When Ca2N in #141 is calculated with r2SCAN, the volume is 22.4 A^3/atom. When Ca2N (R-3m) is measured, the volume is 24.02 Å³/atom (298 K, diffraction).